Calculations on WMo3N2 (Imm2) with PBE yield an energy of formation of -0.25 eV per atom.

With PET-MAD-S 1.6 (machine-learned potential), we obtain for BaCaMg8Y2 (P3m1) an energy of formation of -0.10 eV per atom.

With r2SCAN+D3(BJ), we obtain for HfPt3Se4Te4 (P3m1) an energy of formation of -0.57 eV per atom.

When TiO2 (P42/mnm) is measured, the formation enthalpy is -3.261 eV/atom (298 K, CODATA review of thermochemical data). With PBE, we obtain for rutile TiO2 (P42/mnm) an energy of formation of -3.04 eV per atom.

Calculations on KAu4SnGe (Ima2) with PBE yield an energy of formation of -0.18 eV per atom.

Calculations on CoNi2Si6 (Immm) with PBEsol yield an energy of formation of -0.52 eV per atom.

With PET-OMat-S+D3(BJ) (machine-learned potential), we obtain for Ga3AlS6 (R3) an energy of formation of -0.77 eV per atom.

With r2SCAN, we obtain for FeCo3PtNi3 (Pmm2) (remark: doubtful: it includes the strain energy of another functional's geometry) an energy of formation of -0.06 eV per atom.

With PET-OMat-S (machine-learned potential), we obtain for In3NP2 (P3m1) an energy of formation of 0.00 eV per atom.

In the lab, Cu3Pt (Pm-3m) shows a formation enthalpy of -43.19 kJ/mol, or -0.1119 eV/atom (powder, direct synthesis calorimetry). Calculations on Cu3Pt (Pm-3m) with RPBE (remark: doubtful: it includes the strain energy of another functional's geometry) yield an energy of formation of -0.14 eV per atom.

With LDA, we obtain for a free-standing 2D crystal of Ge2Sb2Se5 (P-3m1) (number of layers: 1) (remark: doubtful: it includes the strain energy of another functional's geometry) an energy of formation of -0.21 eV per atom.

Calculations on PtNi2 (Immm) with PBE yield an energy of formation of -0.07 eV per atom.

With LDA, we obtain for GaBSb2 (R3m) (remark: doubtful: it includes the strain energy of another functional's geometry) an energy of formation of 0.30 eV per atom.

Calculations on MgZnCdO3 (Cm) with MACE-MPA-0 (machine-learned potential) yield an energy of formation of -1.82 eV per atom.

With PBE, we obtain for Ca4As2Se (P-6m2) (remark: doubtful: it includes the strain energy of another functional's geometry) an energy of formation of -1.25 eV per atom.

Calculations on a free-standing 2D crystal of tungsten telluride (Pmn2_1) (number of layers: 1) with PBE+D3(BJ) yield an energy of formation of 0.04 eV per atom.

With PBEsol, we obtain for In8Sb3PAs4 (R3m) an energy of formation of -0.12 eV per atom.

As measured, CdS (P63mc) has a formation enthalpy of -34.5 kcal/mol (α, wurtzite, 298 K). With LDA, we obtain for wurtzite cadmium sulphide (P6_3mc) (remark: doubtful: it includes the strain energy of another functional's geometry) an energy of formation of -0.67 eV per atom.

Calculations on Be2ZnF6 (C222) with r2SCAN yield an energy of formation of -3.13 eV per atom.

With LDA, we obtain for HfZrN2 (P4/mmm) (remark: doubtful: it includes the strain energy of another functional's geometry) an energy of formation of -2.15 eV per atom.

With MACE-MPA-0 (machine-learned potential), we obtain for W5Mo3 (C2/m) an energy of formation of 0.00 eV per atom.

Calculations on a free-standing 2D crystal of MoReS4 (Cm) (number of layers: 1) with SevenNet-l3i5 (machine-learned potential) (remark: doubtful: it includes the strain energy of another functional's geometry) yield an energy of formation of -0.66 eV per atom.

Calculations on AuCdSn8 (C222) with MACE-MPA-0 (machine-learned potential) yield an energy of formation of 0.00 eV per atom.

With SevenNet-0+D3(BJ) (machine-learned potential), we obtain for zircon-type ScAsO4 (I41/amd) an energy of formation of -2.34 eV per atom.

With PET-OMAD-S (machine-learned potential), we obtain for SbInSe2Te (Cm) (remark: doubtful: it includes the strain energy of another functional's geometry) an energy of formation of -0.30 eV per atom.

With PBEsol+D3(BJ), we obtain for a free-standing 2D crystal of GeSSe (P3m1) (number of layers: 1) an energy of formation of -0.15 eV per atom.

With PET-OMat-S (machine-learned potential), we obtain for In2B (Pnnm) an energy of formation of 0.61 eV per atom.

Calculations on RbKNb2O6 (Amm2) with PBE (remark: doubtful: it includes the strain energy of another functional's geometry) yield an energy of formation of -2.46 eV per atom.

Calculations on LaBiAl2O6 (R3) with MACE-MPA-0 (machine-learned potential) yield an energy of formation of -2.84 eV per atom.

Calculations on Sn2Pt2S3Se3Te2 (Pm) with MACE-MPA-0 (machine-learned potential) (remark: doubtful: it relaxed to a cell whose proportions differ from the given one's by over 8%) yield an energy of formation of -0.33 eV per atom.

With PBE, we obtain for In2Ga2As3P (Pm) an energy of formation of -0.28 eV per atom.

Calculations on InGa2As3 (Imm2) with SevenNet-l3i5 (machine-learned potential) yield an energy of formation of -0.31 eV per atom.